DFT results

Al3CuAs2Se2 in No. 115 | DFT (r2SCAN) (remark: without LO-TO splitting) | highest zone-center phonon: 404 cm-1
Cd3HgSTe3 in No. 156 | DFT (PBEsol) (remark: without LO-TO splitting) | highest zone-center phonon: 263 cm-1
TaNi2Si2 in I4/mmm | AM05 (remark: without LO-TO splitting) | highest zone-center phonon: 568 cm-1
MoWSiGe3 in No. 8, [100] axis strained by +1%, remaining dimensions unchanged | MACE-MPA-0 (machine-learned potential) (remark: without LO-TO splitting) | highest zone-center phonon: 305 cm-1
Cd3PFI2 in Pm | DFT (r2SCAN) (remark: without LO-TO splitting) | highest zone-center phonon: 338 cm-1
Ga6Cu2YLa in No. 38 | DFT (r2SCAN) (remark: without LO-TO splitting) | highest zone-center phonon: 256 cm-1
CuBa2Si in No. 160 | DFT (PBEsol) (remark: without LO-TO splitting) | highest zone-center phonon: 241 cm-1
GeSi3 in P2/m, -1.5% biaxial strain in the (010) plane | GFN1-xTB (tight binding) (remark: without LO-TO splitting) | highest zone-center phonon: 459 cm-1 [expt.: Si0.75Ge0.25 (diamond-type random alloy, Fd-3m): highest zone-centre phonon 502 cm⁻¹ (film, 300 K, Raman scattering)]
ZnYPO in No. 166 | hybrid DFT (HSE06) (remark: without LO-TO splitting) | highest zone-center phonon: 477 cm-1
MgCuZn2 in I4/mmm | DFT (PBEsol) (remark: without LO-TO splitting) | highest zone-center phonon: 301 cm-1
Cd4Hg2STe5 in P3m1 | PET-OMAD-S (machine-learned potential) (remark: without LO-TO splitting) | highest zone-center phonon: 261 cm-1
KGeSb in No. 156 | BEEF-vdW (remark: without LO-TO splitting) | highest zone-center phonon: 207 cm-1
Mg2V2O7 (magnesium pyrovanadate) in No. 12 | DFT (PBEsol) (remark: without LO-TO splitting) | highest zone-center phonon: 911 cm-1
YCaC4 in No. 65 | DFT (PBEsol) (remark: without LO-TO splitting) | highest zone-center phonon: 1770 cm-1
PbFCl-type lanthanum fluoride sulfide | PET-OMAD-S (machine-learned potential) (remark: without LO-TO splitting) | highest zone-center phonon: 276 cm-1
In2Ga2Sb3As in P3m1, +3% biaxial strain in the (0001) plane | DFT (PBEsol) (remark: without LO-TO splitting) | highest zone-center phonon: 205 cm-1